First-principles data

According to PBEsol, Br2Cl4K2Mn in #139 ((001) in-plane biaxial strain of +1.2%) has a total magnetic moment per atom of 0.33 Bohr magnetons per atom.
According to LDA, CaNi4O8 in #166 (-0.5% [0001] uniaxial strain) has a total magnetic moment per atom of 0.13 Bohr magnetons per atom.
At the vdW-DF-C09 level, L10 NiPt in #123 shows a total magnetic moment per atom of 0.53 Bohr magnetons per atom. As measured, Ni0.5Pt0.5 (alloy, Fm-3m) has a saturation moment per atom of 0.22 μB (average moment per atom).
According to BEEF-vdW, MoS2Se2V in #156 has a total magnetic moment per atom of 0.16 Bohr magnetons per atom.
According to r2SCAN, CaCrF6In in #149 has a total magnetic moment per atom of 0.33 Bohr magnetons per atom.
At the r2SCAN+rVV10 level, AlCoNi2 in #166 (keeping the CoNi2Cu lattice) shows a total magnetic moment per atom of 0.68 Bohr magnetons per atom.
At the HISS level, Mn2FeGa in P4/mmm (remark: doubtful: it relaxed to a cell whose proportions differ from the given one's by over 8%) shows a total magnetic moment per atom of 2.78 Bohr magnetons per atom. Experimentally, Mn2FeGa (tetragonal Heusler (D0_22-type), I4/mmm) has a saturation moment per atom of 0.1775 μB (5 K, magnetometry).
At the SOGGA11 level, Fe2Mn3Ni in #12 (keeping the Fe2Pd3Ni lattice) shows a total magnetic moment per atom of 2.64 Bohr magnetons per atom.
At the r2SCAN level, CoIr2Ni in #12 shows a total magnetic moment per atom of 0.93 Bohr magnetons per atom.
According to LDA, antiperovskite tetramanganese nitride (+1% [001] uniaxial strain) has a total magnetic moment per atom of 2.19 Bohr magnetons per atom. In experiments on unstrained Mn4N (Pm-3m), the saturation moment per atom is 0.22 μB.
At the MS-PBEl level, Ti2CoH2 in I4/mmm shows a total magnetic moment per atom of 0.20 Bohr magnetons per atom.
According to LDA, Co4Ga3Ge in #123 has a total magnetic moment per atom of 0.14 Bohr magnetons per atom.